Calculated properties

In experiments on SnNbS2 (P63/mmc), the volume is 20.78 Å³/atom (diffraction). At the r2SCAN+rVV10 level, monoclinic SnNbS2 (P2_1/c) shows an atomic volume of 20.9 Å3/atom.
According to r2SCAN+rVV10, monoclinic BiSnI5 (C2/m) has a formation energy from the elements of -0.51 eV atom⁻¹.
According to DD-r2SCANH with spin-orbit coupling, Th3Ni3Sb4 (I-43d) has a difference between the lowest direct and fundamental band gaps (E_dir − Eg) in DD-r2SCANH of 0.18 eV.
According to r²SCAN, LiTiTa3N5 (C2) has a net spin moment of 0.00 Bohr magnetons per atom.
According to r²SCAN, orthorhombic Sc2SiS (Cmcm) has a formation energy from the elements of -1.50 eV atom⁻¹.
According to r²SCAN, tetragonal Sm2Ni2Si2I (P-4m2) has a density of 6.37 g cm⁻³ and a total density of states (TDOS) at EF of 0.322 per eV per atom.
According to r²SCAN, tetragonal CeHfSi2O8 (I-4m2) has a bulk modulus of 201 GPa.
At the G0W0 with spin-orbit coupling level, triclinic Bi5As11O23 (P1) shows a theoretical band gap of 3.38 eV.
At the GGA-PBEsol level, Co2GaGe2 (P-3m1) shows a density of 8.28 g cm⁻³, an E_compound − E_competing phases of 13 meV/atom and a total density of states (TDOS) at EF of 0.31 per eV per atom.
At the r²SCAN level, LiMgRhSi (F-43m) shows a net spin moment of 0.00 Bohr magnetons per atom.
According to RPBE, the (001) surface of MgRh3Ge2 (Pnma) has a RPBE-calculated hydrogen adsorption energy ΔE_H* of -0.26 eV, a RPBE Ead(OH) of -0.23 eV and a RPBE adsorption energy difference ΔE_H − ΔE_OH of -0.04 eV.
According to r²SCAN, orthorhombic Y2MgCo2 (Immm) has a bulk modulus of 64 GPa.
At the r²SCAN level, the (211) facet of orthorhombic RuSbTe (Pnma) (remark: perhaps lowered by a distortion) shows a surface energy of 0.70 J/m^2.
At the the study of adsorption in HSE06 (starting from r2SCAN's structures) level, the (0001) surface of Co10Ni3Si30 (R-3m) shows a HSE06 adsorption energy of H of -0.62 eV, a HSE06 adsorption energy of S of -0.20 eV and a HSE06 adsorption energy of H relative to that of S of -0.42 eV.
According to r²SCAN, monoclinic Ca3Lu3Ir3PtGe2Si4 (Cm) has an atomic volume of 19.1 Å3/atom.
According to HSE06+D3, monoclinic HgSO3F2 (P2_1/c) has an atomic volume of 13.3 Å3/atom.
At the r2SCANh level, triclinic Cd7InP16 (P1) shows a theoretical band gap of 0.51 eV.
According to r²SCAN, orthorhombic CaLaGe3 (Cmcm) has a bulk modulus of 58 GPa.
At the r²SCAN level, monoclinic Sr4In (P2_1/c) shows a formation energy from the elements of -0.25 eV atom⁻¹.
In the lab, Bi2Ge2Te5 (P-3m1) shows a density of 7.17 g/cm³ (trigonal, 293 K, from X-ray cell). At the r2SCAN+rVV10 level, hexagonal Bi2Ge2Te5 shows a density of 7.14 g cm⁻³, an E_compound − E_competing phases of 35 meV/atom and a cohesive energy of the solid of 3.01 eV atom⁻¹.
Experimentally, HfSiO4 (I41/amd) has a Young's modulus of 297 GPa (powder, nanoindentation). At the GGA-PBEsol level, hafnon (hafnium(IV) silicate) shows a modulus of rigidity (G) of 108 GPa and an E-modulus of 280 GPa.
According to r²SCAN, Hf2Sn (P63/mmc) has a modulus of rigidity (G) of 61 GPa and an E-modulus of 156 GPa.
According to r²SCAN, ScGe (Cmcm) has a bulk modulus of 97 GPa.
According to r²SCAN, the (001) surface of Ba2PdSn (Pmmn) (another cut) has an E_vac − EF of 1.67 eV.